Calculated properties

Zr2Si (zirconium silicide) (No. 140), (100)-oriented surface, 13.1 Å film by PBE => E_vac − E_F 2.83 eV
Cu2Ca3O4Cl2(101) surface (No. 139), 11.5 Å film by PBE => calculated energy band gap 0.00 eV [observed: bulk Cu2Ca3O4Cl2 (I4/mmm): band gap = 1.4 eV (single crystal, 77 K, scanning tunnelling spectroscopy)]
MoReSe4 (molybdenum rhenium selenide) (No. 8) by PET-MAD-S 1.6 (machine-learned potential) (remark: doubtful: it includes the strain energy of another functional's geometry) => formation energy -0.45 eV per atom
MgZnO2 (R-3m), Au substituting for Zn, 1 in 7 by PBEsol => cell parameter a 3.031 angstrom, unit-cell parameter c 14.81 angstrom, average distance from the impurity site to the 6 nearest atoms 2.298 angstrom, volume change per atom 3.542 %
PbGePBr (No. 31), free-standing 2D crystal, 1 layer by HSE06 => VBM depth below vacuum 5.52 eV
YNbO4 (yttrium niobium oxide) (No. 13), (001)-oriented surface, 7.9 Å film by PBEsol => conduction band minimum below the vacuum level 3.58 eV
LuYB4C4 (No. 83), neutral native carbon interstitial, 40-atom cell by rev-vdW-DF2 => electronic DOS in a window of about ±0.4 eV centered on the Fermi energy 0.151 states/eV per atom
Sn5Si7 (tin silicide) (No. 8) by PBEsol => electronic DOS in a window of about ±0.4 eV centered on the Fermi energy 0.099 states/eV per atom, shear modulus (VRH average) 38.47 GPa, Young's modulus (Voigt–Reuss–Hill average) 96.28 GPa, ν (Hill average) 0.251, Vickers hardness H_V from an empirical formula 5.808 GPa
LuS (lutetium sulfide) (No. 194) by MACE-MPA-0 (machine-learned potential) => volume 20.5 Å^3/atom [observed: LuS (Fm-3m): volume = 18.85 Å³/atom (diffraction)]
fluorite CdF2 (Fm-3m) by HSE06@PBE => calculated min. direct gap 5.615 eV [observed: smallest direct gap = 8.4 eV]
Sc3AlN4 (R-3m), S substituting for N (next to 6 Sc), 6.25% S by PBEsol => calculated HOMO-LUMO energy gap ΔE_HL 0.000 eV
Bi2Te2Se (No. 166), free-standing 2D crystal, 3 layers by PBE0@PBE => calculated energy band gap 1.01 eV [observed: bulk Bi2Te2Se (kawazulite, rhombohedral tetradymite-type, R-3m): band gap = 0.3 eV (single crystal, 295 K, infrared reflectance with Kramers-Kronig analysis)]